Simulation summary

When In2Al8As5Sb5 (P1, triclinic) is calculated with DFT (PBEsol), the calculated widest gap near the Fermi level is 0.329 eV and the calculated gap between filled and empty levels is 0.329 eV.

In the lab, undoped CuInTe2 (I-42d) shows a band gap of 0.95 eV. When Mo_Cu in CuInTe2 (I-42d, tetragonal) (substituted fraction x = 1/8) is calculated with hybrid DFT (HSE06), the calculated widest gap near the Fermi level is 0.414 eV and the calculated gap between filled and empty levels is 0.000 eV.

Experiment gives undoped TiO2 (phase not stated) a band gap of 3.2 eV (bulk). We ran DFT (LDA) on F_O (2-fold site) in TiO2 (I4/m, tetragonal) (substituted fraction x = 1/24) and found that its calculated widest gap near the Fermi level is 1.567 eV and its calculated gap between filled and empty levels is 0.000 eV.

When P_O in AcOH (R-3m, rhombohedral) (substituted fraction x = 1/8) is calculated with TM, the calculated widest gap near the Fermi level is 1.254 eV and the calculated gap between filled and empty levels is 0.000 eV.

When S_Se (site 1 of 4) in In3GaSe4 (P-6m2, hexagonal) (substituted fraction x = 1/24) is calculated with DSH, the calculated widest gap near the Fermi level is 1.624 eV and the calculated gap between filled and empty levels is 1.624 eV.

As measured, undoped BaCu3InS4 (Ama2) has a band gap of 2.02 eV (UV-vis diffuse reflectance). When Sb_S (site 1 of 3) in BaCu3InS4 (Ama2, orthorhombic) (substituted fraction x = 1/16) is calculated with hybrid DFT (HSE06), the calculated widest gap near the Fermi level is 1.454 eV and the calculated gap between filled and empty levels is 0.000 eV.

When In_Bi in Bi2Ge3O9 (P63/m, hexagonal) (substituted fraction x = 1/4) is calculated with HSE06+D3(BJ), the calculated widest gap near the Fermi level is 3.655 eV and the calculated gap between filled and empty levels is 3.655 eV.

In the lab, undoped BaZr0.5Sn0.5O3 (alloy, Pm-3m) shows a band gap of 4.2 eV (UV-vis diffuse reflectance at room temperature). We ran hybrid DFT (HSE06) on neutral Li_i in Ba2ZrSnO6 (Fm-3m, cubic) (40 atoms/cell) and found that its calculated widest gap near the Fermi level is 5.519 eV and its calculated gap between filled and empty levels is 0.000 eV.

When neutral v_Sn in Sr2PbO4-type Cd2SnO4 (28 atoms/cell) is calculated with DFT (r2SCAN), the calculated widest gap near the Fermi level is 0.401 eV and the calculated gap between filled and empty levels is 0.000 eV.

When Cd3HgZn3Te7 (R3m) is calculated with DFT (PBEsol), the calculated widest gap near the Fermi level is 0.325 eV and the calculated gap between filled and empty levels is 0.325 eV.

We ran revM11 on In5AlP5As (Pm, monoclinic) and found that its calculated widest gap near the Fermi level is 5.818 eV and its calculated gap between filled and empty levels is 5.818 eV.

When S_Cl in CrFCl2 (Immm, orthorhombic) (substituted fraction x = 1/16) is calculated with r2SCAN+rVV10 (remark: doubtful), the calculated widest gap near the Fermi level is 1.132 eV and the calculated gap between filled and empty levels is 1.132 eV.

When neutral Hg_Zn (next to 2 Se and 2 Te) in HgZn5Se2Te4 (P3, trigonal) (36 atoms/cell) is calculated with HSE12, the calculated widest gap near the Fermi level is 1.741 eV and the calculated gap between filled and empty levels is 1.741 eV.

When undoped LiNb3O8 (P21/c) is measured, the band gap is 3.71 eV (powder, diffuse reflectance). When Mg substituting for Li in LiNb3O8 (Cm) (1 in 4) is calculated with hybrid DFT (HSE06), the calculated widest gap near the Fermi level is 3.155 eV, the calculated gap between filled and empty levels is 0.000 eV and the largest spin moment on one atom is 0.159 μB.

When Rb_Cs in Cs2NaErF6 (I4/mmm, tetragonal) (substituted fraction x = 1/6) is calculated with DFT (r2SCAN) (remark: not the ground state; doubtful: the cell isn't fully relaxed), the calculated widest gap near the Fermi level is 2.383 eV and the calculated gap between filled and empty levels is 2.383 eV.

When In substituting for Zn (next to 4 S) in Mg2Zn2S3Se (R3m) (1 in 8) is calculated with HISS (remark: doubtful), the calculated widest gap near the Fermi level is 2.345 eV, the net spin moment of the cell is 0.500 μB and the largest spin moment on one atom is 0.124 μB.

We ran HISS on Cd2ZnS2Se (P1) and found that its calculated widest gap near the Fermi level is 2.370 eV and its calculated gap between filled and empty levels is 2.370 eV.

When Br_Se in RbPt2Se3 (R-3m, rhombohedral) (substituted fraction x = 1/12) is calculated with vdW-DF-C09, the calculated widest gap near the Fermi level is 0.454 eV and the calculated gap between filled and empty levels is 0.000 eV.

When Zn_Li in LiCuAl2Se4 (I-4, tetragonal) (substituted fraction x = 1/8) is calculated with hybrid DFT (HSE06), the calculated widest gap near the Fermi level is 2.790 eV and the calculated gap between filled and empty levels is 0.000 eV.

When CsSrCO3F (Amm2, orthorhombic) is calculated with mBJ, the calculated widest gap near the Fermi level is 7.314 eV and the calculated gap between filled and empty levels is 7.314 eV.

When Cd3ZnSeTe3 (Pmm2, orthorhombic) is calculated with DD-RSH-CAM, the calculated widest gap near the Fermi level is 1.794 eV and the calculated gap between filled and empty levels is 1.794 eV.

When NaLuPd6O8 (Pm-3) is calculated with hybrid DFT (HSE06), the calculated widest gap near the Fermi level is 0.525 eV and the calculated gap between filled and empty levels is 0.525 eV.

Experiment gives undoped AgAlS2 (chalcopyrite, I-42d) a band gap of 3.13 eV. We ran HISS on Fe substituting for Ag in chalcopyrite AgAlS2 (I-42d) (1 in 8) (remark: doubtful) and found that its calculated widest gap near the Fermi level is 2.071 eV.

When Se_As (site 7 of 8) in Ga7AlAs8 (P3m1, trigonal) (12.5% Se-doped) is calculated with hybrid DFT (HSE06), the calculated widest gap near the Fermi level is 0.297 eV and the calculated gap between filled and empty levels is 0.000 eV.

When Ag_Sr (next to 1 Br, 2 Cl and 3 P) in Sr4P2ClBr (P2/m, monoclinic) (substituted fraction x = 1/16) is calculated with hybrid DFT (HSE06), the calculated widest gap near the Fermi level is 1.690 eV, the calculated gap between filled and empty levels is 0.026 eV, the net spin moment of the cell is 1 μB and the largest spin moment on one atom is 0.189 μB.

We ran rVV10 on neutral v_S (site 1 of 3) in TiPtS3Se (Cm, monoclinic) (36 atoms/cell) (remark: doubtful) and found that its calculated widest gap near the Fermi level is 0.214 eV.

When a neutral Al-on-As antisite (site 1 of 3) in Al7P2As3Sb2 (R3m) (56-atom cell) is calculated with hybrid DFT (HSE06) (remark: doubtful), the calculated widest gap near the Fermi level is 0.589 eV.

We ran HISS on NaCaCrH6 (F-43m, cubic) and found that its calculated widest gap near the Fermi level is 4.889 eV, its calculated gap between filled and empty levels is 4.889 eV and its largest spin moment on one atom is 2.288 μB.

When neutral v_Se (next to 3 W) in W3MoSe6Te2 (Imm2, orthorhombic) (24 atoms/cell) is calculated with hybrid DFT (HSE06), the calculated widest gap near the Fermi level is 0.892 eV and the calculated gap between filled and empty levels is 0.892 eV.

We ran DFT (LDA) on γ-Ge3N4 (Fd-3m) and found that its calculated widest gap near the Fermi level is 2.127 eV and its calculated gap between filled and empty levels is 2.127 eV.

When Ge5Si7 (Pm, monoclinic) is calculated with DFT (LDA), the calculated widest gap near the Fermi level is 0.285 eV and the calculated gap between filled and empty levels is 0.285 eV.

We ran DFT (PBEsol) on neutral v_Cu in CuSeO4 (C2/c, monoclinic) (36 atoms/cell) and found that its calculated widest gap near the Fermi level is 1.436 eV and its calculated gap between filled and empty levels is 0.000 eV.